Within hybrid DFT (HSE06), La2PtCuZn4 (Amm2) is found to have an electronic density of states near the Fermi level (within about 0.2 eV) of 0.339 states/eV per atom. KP3 (I4/mcm) (on the lattice of RbP3) was studied in M06-SX, where its calculated minimum vertical band gap equals 2.154 eV. CuCd2InSe4 (Cm) (+2% biaxial strain parallel to (010)) was studied in SevenNet-0 (machine-learned potential), where its strain energy per atom equals 4.254 meV/atom and its mean in-plane stress σ∥ (positive = tensile) equals 1.245 GPa. ordered Sn0.6Si0.4 (Imm2) was studied in PET-OMAD-S (machine-learned potential), where its G_VRH equals 22.31 GPa, its E_Hill equals 58.75 GPa, its ν_VRH equals 0.317, its Vickers hardness (empirical model) equals 3.368 GPa, its aggregate compressional wave velocity VP equals 4.143 km/s and its polycrystalline transverse sound velocity equals 2.145 km/s. Cu2CdHfSe2Te2 (Fmm2) (+1% biaxial strain in the (001) plane, other dimensions held) was studied in HISS, where its calculated minimum vertical band gap equals 2.049 eV. Na2NiZnO4 (P2/m) was studied in SOGGA, where its atomic volume equals 10 Å3/atom. ordered In0.5Al0.5S (C2/m) was studied in DFT (r2SCAN), where its electronic density of states near the Fermi level (within about 0.2 eV) equals 0.040 states/eV per atom. Within RPA@PBEsol, NbCoNiSi2 (I-4m2) (remark: doubtful: it includes the strain energy of another functional's geometry) is found to have an E_form of -0.5 eV per atom. HfMg5 (Cmmm) was studied in LAK, where its electronic density of states near the Fermi level (within about 0.2 eV) equals 0.579 states/eV per atom. CaLaYAg (P4mm) was studied in PET-OMat-S (machine-learned potential), where its lowest q = 0 optical phonon frequency ν_opt (minus sign if imaginary) equals 65.57 cm-1. Within MACE-MPA-0 (machine-learned potential), La3Y3Zn3AlTl2 (Imm2) (remark: without LO-TO splitting) is found to have a highest-frequency Γ mode without LO–TO splitting of 205 cm-1. As measured, HfN (Fm-3m) has a bulk modulus of 260 GPa. Within DFT (r2SCAN), rock-salt HfN (Fm-3m) is found to have a K0 of 292 GPa. Within LAK, RuCuAl (P4/nmm) is found to have an electronic density of states near the Fermi level (within about 0.2 eV) of 0.649 states/eV per atom. Within DFT-PBEsol, ordered Hf0.5Ti0.5Al3 (P-6m2) is found to have an electron-phonon resistivity at 300 K of 24 μΩ-cm. InGe (Fd-3m) was studied in DFT (r2SCAN), where its electronic density of states near the Fermi level (within about 0.2 eV) equals 0.510 states/eV per atom. PbSiO4 (I-4) was studied in DFT-PBEsol (remark: without LO-TO splitting), where its highest-frequency Γ mode without LO–TO splitting equals 891 cm-1. TiGeO4 (I-4m2) was studied in DFT (r2SCAN) (remark: doubtful: two programs disagree under PBEsol), where its static εr equals 16. Within PET-OMat-S+D3(BJ) (machine-learned potential), KScS2 (P-3m1) (remark: without LO-TO splitting) is found to have a highest-frequency Γ mode without LO–TO splitting of 344 cm-1. Within MS1, Mg3N2 (R-3c) is found to have an atomic volume of 12 Å3/atom. ordered In0.5Al0.5Ag3 (P4/mmm) was studied in PET-MAD-S 1.6 (machine-learned potential), where its G_VRH equals 18.66 GPa, its E_Hill equals 51.92 GPa, its elastic stiffness c11 equals 108.5 GPa, its elastic stiffness c12 equals 53.64 GPa, its elastic stiffness c13 equals 76.51 GPa and its elastic stiffness c33 equals 86.08 GPa. Within DFT-PBEsol, Ba2PdH4 (I4/mmm) is found to have a lowest q = 0 optical phonon frequency ν_opt (minus sign if imaginary) of 69.64 cm-1. Rh2PdAl (P4/mmm) (in the Rh2CuAl lattice) was studied in DFT-PBEsol, where its electronic density of states near the Fermi level (within about 0.2 eV) equals 0.859 states/eV per atom and its average vF equals 3.179 10⁵ m/s. Within DFT-PBEsol, IrRhPt10 (I4/mmm) (+3% biaxial strain in the (001) plane, other dimensions held) is found to have a lowest q = 0 optical phonon frequency ν_opt (minus sign if imaginary) of 46.53 cm-1. PtTeI2 (P21/m) was studied in r2SCAN+rVV10, where its lowest q = 0 optical phonon frequency ν_opt (minus sign if imaginary) equals 36.49 cm-1. Experimentally, unstrained BaNiO3 (P63/mmc) has a volume of 13.20 Å³/atom (diffraction). Within PET-OMAD-S (machine-learned potential), 2H-BaNiO3 (+1% biaxial strain parallel to (0001)) is found to have an atomic volume of 13 Å3/atom. A15 Mo3Sn (-0.8% biaxial strain parallel to (110)) was studied in r2SCAN+SOC, where its electronic density of states near the Fermi level (within about 0.2 eV) equals 0.560 states/eV per atom, its strain energy per atom equals 2.670 meV/atom and its mean in-plane stress σ∥ (positive = tensile) equals -3.275 GPa. Within PET-OMat-S (machine-learned potential), Cs2MoF5 (P4/mmm) (-0.75% biaxial strain parallel to (001)) (remark: not the ground state) is found to have an atomic volume of 24 Å3/atom. RbMgAs (P4/nmm) was studied in DFT-PBEsol, where its direction-averaged hole mass mh (harmonic mean) equals 0.591 m_e, its G_VRH equals 17.48 GPa, its E_Hill equals 42.74 GPa, its elastic stiffness c11 equals 64.91 GPa and its elastic stiffness c12 equals 8.47 GPa. Experiment gives Pb3O4 (P42/mbc) a formation enthalpy of -732.1 kJ/mol. Within hybrid DFT (HSE06), Pb3O4 (P21/c) (remark: doubtful: it includes the strain energy of another functional's geometry) is found to have an E_form of -0.9 eV per atom. SrLuCo4Ge4 (Cmmm) was studied in optB86b-vdW (remark: doubtful: it includes the strain energy of another functional's geometry), where its E_form equals -0.5 eV per atom. Ga2AlBP4 (P-42m) was studied in hybrid DFT (HSE06), where its E_form equals -0.4 eV per atom. Ta4ON (I-4m2) was studied in DFT-PBEsol, where its ρλ figure of merit for basal-plane transport equals 11.72 10⁻¹⁶ Ω m², its ρ0λ along c equals 11.71 10⁻¹⁶ Ω m², its ν_VRH equals 0.301, its aggregate compressional wave velocity VP equals 5.296 km/s, its polycrystalline transverse sound velocity equals 2.826 km/s and its elastic Debye temperature θD equals 399.9 K.